First-principles data

When PdTi (Pm-3m) is measured, the volume is 16.08 Å³/atom (diffraction). Within DFT-PBEsol, orthorhombic PdTi martensite is found to have a V/N of 15.1 Å^3/atom.
Within DFT-PBEsol, C11b Ge2Mo (ε_[100] = +1.5%, uniaxial) is found to have a density of states within about 0.2 eV of the Fermi energy of 0.233 states/eV per atom, an average v_F of 3.932 10⁵ m/s, a strain energy of 2.832 meV/atom and a uniaxial normal stress (compression negative) of 4.145 GPa.
Within HISS, Co2Lu2Mg3Y2 (Pm, no. 6) is found to have a theoretical band gap E_g of 0.00 eV.
Au9Cu2Mn (P4/mmm, no. 123) (under 15 GPa) was studied in DFT-PBEsol, where its V/N equals 15.0 Å^3/atom.
Al4B3N3As4 (R3m) was studied in DFT-r2SCAN, where its formation energy from the elements equals -0.15 eV/atom.
Co3In3Ni2Pd4 (P3m1, no. 156) was studied in vdW-DF-C09 (remark: doubtful: it includes the strain energy of another functional's geometry), where its formation energy from the elements equals 0.00 eV/atom.
N3Ti4 (I4/mmm, no. 139) (under 7.5 GPa) was studied in DFT-PBEsol, where its theoretical band gap E_g equals 0.00 eV.
RhTi2 (I4/mmm, no. 139) (under 7.5 GPa) was studied in DFT-r2SCAN, where its volumetric strain equals -3.944 %.
Al2Au6Cu (C2/m, no. 12) ((001) in-plane biaxial strain of +3.6%, no out-of-plane cell relaxation) was studied in DFT-r2SCAN, where its theoretical band gap E_g equals 0.00 eV.
S7SeTi10 (P1, no. 1) (keeping the Pt10SeS7 lattice) was studied in DFT-r2SCAN, where its average nearest-neighbour interatomic distance equals 2.446 Å and its average distance from the Ti site to its 6 nearest neighbors equals 2.615 Å.
Within rVV10, Se3Sn2 (R-3, no. 148) is found to have a density of states within about 0.2 eV of the Fermi energy of 0.319 states/eV per atom.
IrRu5W2 (Amm2, no. 38) was studied in DFT (LDA), where its density of states within about 0.2 eV of the Fermi energy equals 0.867 states/eV per atom.